Simulation summary

InMg5 (space group R32); DFT-LDA; mean atomic volume: 21 Å³/atom
Si4C3Ge (space group P-43m), +1% biaxial strain in the (001) plane; DFT-LDA; mean atomic volume: 13 Å³/atom
FeCaSrBaO5 (space group Imm2); WC (remark: doubtful); mean atomic volume: 14 Å³/atom
Ag3SbO4 (space group P-43n), -1% strain applied along the [110] axis; PET-OMat-S (machine-learned potential); mean atomic volume: 16 Å³/atom
In2Te (space group Cmcm), (100) biaxial strain, ε = +1%; vdW-DF-cx; mean atomic volume: 31 Å³/atom
Sc2InGaN4 (space group R3m); rev-vdW-DF2; mean atomic volume: 11 Å³/atom
B1 InP, -1.5% strain applied along the [111] axis; PET-OMat-S (machine-learned potential); mean atomic volume: 21 Å³/atom; vs expt.: unstrained InP (F-43m): volume = 25.03 Å³/atom (diffraction)
Pb2Sn2SeSTe2 (space group Pm); PET-MAD-S 1.6 (machine-learned potential); mean atomic volume: 31 Å³/atom